Computed values

1. KBC7 (Amm2, no. 38): DFT-r2SCAN atomic volume 13.1 Å³ per atom
2. Cs3PdClF4 (Imm2, no. 44): r2SCAN+rVV10 atomic volume 29.1 Å³ per atom
3. ThIrAl intermetallic (P-62m, no. 189): DFT-r2SCAN atomic volume 20.6 Å³ per atom
4. Tl2MoO4 (Fddd): DFT-r2SCAN atomic volume 20.5 Å³ per atom; vs expt.: Tl2MoO4 (P-3m1): volume = 19.68 Å³/atom (350 K, diffraction)
5. bismuth tin selenide Bi2Sn3Se6 (C2/m, no. 12): r2SCAN+rVV10 atomic volume 28.5 Å³ per atom
6. La3Th intermetallic (P6_3/mmc, no. 194): r2SCAN+rVV10 atomic volume 34.9 Å³ per atom
7. Cs3SbSe4 (P2_1/m, no. 11): r2SCAN+rVV10 atomic volume 41.1 Å³ per atom
8. cesium copper oxide CsCuO (Cmcm, no. 63): DFT-r2SCAN atomic volume 26.1 Å³ per atom; vs expt.: volume = 25.60 Å³/atom (diffraction)
9. MgGaAlSe4 (I-4): r2SCAN+rVV10 atomic volume 25.1 Å³ per atom
10. RhPt4SnP (P4/mmm): DFT-PBEsol atomic volume 15.3 Å³ per atom
11. potassium fluoride KF3 (R-3m, no. 166): r2SCAN+rVV10 atomic volume 14.1 Å³ per atom
12. Li2BeBrCl3 (R-3, no. 148): DFT-r2SCAN atomic volume 24.1 Å³ per atom
13. SnGeF4 (P2_1, no. 4): r2SCAN+rVV10 atomic volume 16.0 Å³ per atom
14. potassium zinc aluminum arsenide K2Zn2AlAs3 (P6_3mc, no. 186): DFT-r2SCAN atomic volume 24.7 Å³ per atom
15. PtHgIn intermetallic (F-43m, no. 216): DFT-r2SCAN atomic volume 22.0 Å³ per atom
16. Li2ZnF4 (Cmmm): rev-vdW-DF2 atomic volume 10.6 Å³ per atom